MgZn3S4 (P-43m) by G0W0 with the Wannier-Mott model (from r2SCAN) (remark: with the binding by the Wannier-Mott model) -> calculated optical gap by G0W0 and the Bethe-Salpeter equation 4.00 eV, energy of the lowest direct exciton by G0W0 and the Bethe-Salpeter equation 4.00 eV [observed: Zn0.75Mg0.25S (alloy, P63mc): band gap 3.95 eV (film, 300 K, optical transmission)]
Nb2Pd3Se8 (No. 55), (010) surface by r2SCAN+rVV10 -> surface energy 0.4 J/m2
Sr2V3O9 (No. 9) by r2SCAN meta-GGA -> shear modulus 40 GPa, Young's modulus 105 GPa
Ag2HgGeTeS3 (No. 8), (010) surface by r2SCAN+rVV10 -> surface energy 0.5 J/m2
Zn2Si2SbAs3 (No. 5), Sb-site Sn (Sn_Sb) by the study of a defect (r2SCAN, against HSE06's band edges) -> defect's formation energy in mid-gap, under the growth that favours it 0.84 eV
tetradymite-type Hf2PTe2 (R-3m) by r2SCAN+rVV10 -> formation energy -1.2 eV/atom
La2Ni21B6 (No. 225), (110) surface by r2SCAN meta-GGA -> surface energy 1.8 J/m2
Sc4NiAl (F-43m), pair: Al Ni by a learned potential -> cost of the cheapest exchange of two atoms by a learned potential, in cells that it relaxed and DFT didn't 0.74 eV, height of the lowest other order in the smallest cells, or in any if it lies clearly below the crystal, by a learned potential, in cells that it relaxed and DFT didn't 19 meV per atom
niobium subcarbide (Nb2C) (No. 164), single yttrium impurity atom by r2SCAN meta-GGA -> heat of solution of Y on Nb's site 1.39 eV, heat of solution of Y on Nb's site at saturation 1.39 eV, change of volume by one atom of Y on Nb's site 7.3 Å³, binding energy of Y on Nb's site with a vacancy 0.76 eV
NiPd (R-3m) by r2SCAN meta-GGA -> density 10.44 g/cm³, energy above competing phases 49 meV/atom, cohesive energy 4.34 eV/atom, states at Fermi level 0.49 per eV per atom
Ba2Ga2O5 (Pbca), compare: mixture by RPBE against the same mixture relaxed again -> energy in RPBE above the mixture of its competing phases 45 meV per atom
Sc5SbTe4 (No. 87), (001) surface by r2SCAN meta-GGA -> work function 3.2 eV
CuAsTe (C2/m), (100) surface by the study of adsorption in HSE06 (starting from r2SCAN+rVV10's structures) -> adsorption energy of H by HSE06 0.56 eV, adsorption energy of Cl by HSE06 0.23 eV, adsorption energy of H less that of Cl by HSE06 0.33 eV
S-MgCuAl2, (112) surface by r2SCAN meta-GGA -> surface energy 1.1 J/m2
Ti3GeC2 MAX phase, (10-10) surface by r2SCAN+rVV10 -> work function 4.0 eV
Li2Tl2SnTe4 (No. 72) by r2SCAN+rVV10 -> magnetic moment 0.0 μB/atom
YIr2Si2 (I4/mmm) by r2SCAN meta-GGA -> spin polarisation of the current, negative for the minority spin 0.00 %, lowest plasma frequency of any direction 3.86 eV, highest plasma frequency of any direction 5.47 eV, resistivity times mean free path 16.9 10⁻¹⁶ Ω m², resistivity times mean free path, along the best axis 12.1 10⁻¹⁶ Ω m², resistivity times mean free path, along the worst axis 21.1 10⁻¹⁶ Ω m²
ZnS2O6F2 (No. 147) by a hybrid's calculation of manganese's light (HSE06 ΔSCF on r2SCAN+U's structure, scaled to measurement) -> energy of Mn²⁺'s emission 2.05 eV
AcNiSn (No. 62) by r2SCAN meta-GGA -> volume 24 Å³/atom
Ag2CdSnTe2Se2 (No. 1) by r2SCAN meta-GGA -> volume 31 Å³/atom
Ta2VC2 (R-3m) by r2SCAN meta-GGA -> density 12.21 g/cm³, energy above competing phases 66 meV/atom, cohesive energy 7.79 eV/atom, states at Fermi level 0.32 per eV per atom
Li2Sn2S3 (No. 12) by HSE06 hybrid DFT -> calculated least direct gap 1.05 eV
MgZnSi2P4 (No. 82) by the study of doping limits (r2SCAN+rVV10, against HSE06's band edges) -> n-type doping limit below the conduction-band bottom -0.17 eV, p-type doping limit above the valence-band top 0.52 eV, higher doping limit 0.52 eV
Ca2Sc2O5 (No. 12) by r2SCAN meta-GGA -> magnetic moment 0.0 μB/atom